Computed values

HSEsol gives CHf3O8 (R3m) a calculated band-gap energy of 5.09 eV.
In experiments on unstrained WSe2 (P63/mmc), the band gap is 1.22 eV (indirect). LDA gives 2H-WSe2 (P63/mmc) (+1% biaxial strain in the (0001) plane) a calculated band-gap energy of 0.80 eV.
GGA-PBEsol gives tetragonal CuHgBa2O4 (P4/mmm) (+2.4% biaxial strain in the (100) plane, other dimensions held) a calculated band-gap energy of 0.00 eV.
LDA gives trigonal Bi3Te2Se (P3m1) (-4.5% uniaxial strain along [1-100], other dimensions held) (remark: doubtful: so small a gap may close between the k-points) a calculated band-gap energy of 0.02 eV.
In the lab, unstrained GaP0.5As0.5 (alloy, F-43m) shows a band gap of 2.0 eV (300 K). GW (G₀W₀@PBEsol) gives monoclinic ordered GaP0.5As0.5 (Cm) (-1.6% uniaxial strain along [001]) a calculated band-gap energy of 1.55 eV.
HSE06 gives trigonal ordered Ga0.5Al0.5As0.5Sb0.5 (P3m1) a calculated band-gap energy of 0.84 eV.
As measured, unstrained SrRuO3 (Pnma) has a band gap of 0 eV (a metal, no gap). GGA-PBEsol gives orthorhombic SRO (Pnma) (+4.5% shear strain between [010] and [001]) a calculated band-gap energy of 0.00 eV.
r²SCAN+D3(BJ) predicts that monoclinic Ga2Al2As3Bi (Pm) (+1% uniaxial strain along [100]) has a calculated band-gap energy of 0.00 eV.
GGA-PBE gives orthorhombic Zr2SnHfO6S2 (Fmm2) a calculated band-gap energy of 1.95 eV.
As measured, unstrained SiO2 (phase not stated) has a band gap of 9.0 eV (indirect). PBE0@PBE gives SiO2 (Fd-3m) (-1% biaxial strain in the (111) plane) a calculated band-gap energy of 7.93 eV.
B3LYP gives CdMg4O5 (I-4m2) a calculated band-gap energy of 3.77 eV.
HSE06 gives tetragonal Sn2ZrPb3O9 (P4mm) a calculated band-gap energy of 3.30 eV.
B3PW91 gives trigonal GaIn2P3 (P3m1) a calculated band-gap energy of 1.67 eV.
HSE06@PBE gives cubic ordered Cd0.5Zn0.5Ga2O4 (F-43m) a calculated band-gap energy of 3.60 eV.
PBE0@PBE predicts that Al4Se3S (P3m1) has a calculated band-gap energy of 2.54 eV.
HSE03 gives monoclinic ScYSi2O7 (C2) (+3.6% biaxial strain in the (001) plane, other dimensions held) a calculated band-gap energy of 5.86 eV.
GGA-PBE gives rhombohedral NbAlCd2S6 (R3) (+0.75% biaxial strain in the (11-20) plane) a calculated band-gap energy of 1.03 eV.
GGA-PBE gives tetragonal SnTiBa2O6 (P4/mmm) (-0.8% biaxial strain in the (100) plane) a calculated band-gap energy of 1.79 eV.
HSE06@PBE predicts that tetragonal ordered Ge0.5Sn0.5O (P4mm) has a calculated band-gap energy of 1.10 eV.
GGA-PBE gives Y2CoMnO6 (P-6m2) a calculated band-gap energy of 0.00 eV.
LDA predicts that Ga4SeS3 (P3m1) (-2.4% biaxial strain in the (0001) plane, other dimensions held) has a calculated band-gap energy of 1.29 eV.
HSE06@PBE predicts that tetragonal Zr2HfGeO8 (I-4) (-1% biaxial strain in the (001) plane) has a calculated band-gap energy of 6.31 eV.
As measured, Si0.5Ge0.5 (alloy, amorphous) has an optical gap of 1.43 eV (film, hydrogenated a-Si,Ge:H, about 50 at.% Ge, magnetron sputtered, Tauc plot). LDA gives monoclinic ordered Si0.5Ge0.5 (Cm) (-3% uniaxial strain along [100]) (remark: doubtful: the gap is so narrow that the bands may be crossed or inverted) a calculated band-gap energy of 0.07 eV.
GGA-PBEsol predicts that cubic cesium lead fluoride (+1% uniaxial strain along [001], other dimensions held) has a calculated band-gap energy of 2.52 eV.